First-principles data

formula	space group	system	functional	computed bandgap energy [eV]	expt.
hexagonal Ti₆Ge₂Pt	P6̄2m	-	HISS	0.00	-
tetragonal Sn₃FeLa	I4mm	(100)-oriented surface, 7.0 Å slab	DFT-HSE06	0.00	-
monoclinic Ga₂AlInP₃Sb	Pm	-	DFT-r2SCAN	0.60	-
tetragonal Ag₄BaSb₂	P4₂/mnm	(100)-oriented surface, 4.2 Å slab	HISS	0.00	-
orthorhombic SnZrTe₄	Cmc2₁	two-dimensional (2D) nanosheet, 2 layers thick	r2SCAN+rVV10	0.60	-
monoclinic PbLi₂GeS₃Se	Cm	(010)-oriented surface, 9.2 Å slab	DFT (LDA)	1.91	-
rhombohedral Ga₂InLa₄	R3̄m	(101̄1)-oriented surface, 8.9 Å slab	DFT-HSE06	0.00	-
monoclinic Zr₂Hf₂S₅Te₃	Pm	-	rVV10	0.00	-
monoclinic SnTiSSe₃	Cm	-	DFT-r2SCAN	0.00	-
tetragonal GaNi₇P₂	I4/mmm	(100)-oriented surface, 3.6 Å slab	DFT-HSE06	0.00	-
tetragonal NiPdPtMo	P4mm	-	r2SCAN+rVV10	0.00	-
orthorhombic ZrSbSe	Immm	(100)-oriented surface, 9.4 Å slab	DFT-HSE06	0.00	-
Zn₃PtCa	-	thin (110)-oriented layer, ~10 Å thick ({112} of the parent tetragonal lattice), outermost Ca replaced by Ba	DFT-r2SCAN	0.00	-
trigonal RhPCl₂	P3m1	two-dimensional (2D) nanosheet, 2 layers thick	HSE06+D3	2.43	-
FrZnBi	P-6m2	(11-20) surface, 11.7 Å film	DFT-PBEsol	0.40	-
tetragonal Ni₃Ti₅	P4/mmm	(110)-oriented surface, 10.5 Å slab	DFT (LDA)	0.00	-
monoclinic La₄H₃F₉	Cm	-	DFT-PBEsol	3.80	-
rhombohedral Ru₄Si₃Ge	R3	-	DFT-PBEsol	0.18	-
FeSi2	P4/mmm	(001) surface, 15.3 Å film	optB88-vdW	0.00	bulk FeSi2 (beta (orthorhombic), Cmce): band gap = 0.81 eV (single crystal, 4 K, optical transmission)
MnRhSb	F-43m	(110) surface, 4.2 Å film	WC	0.00	-
trigonal Ga₂CrS₄	P3̄m1	-	rVV10	0.00	-
rhombohedral MnK₂GeF₆	R3̄	(101̄0)-oriented surface, 7.0 Å slab	DFT-HSE06	4.71	-
tetragonal Ra₂GeO₄	I4/mmm	-	DFT-HSE06	3.77	-
tetragonal Ni₅ZrSc₄	P4/mmm	(110)-oriented surface, 6.6 Å slab	DFT-HSE06	0.00	-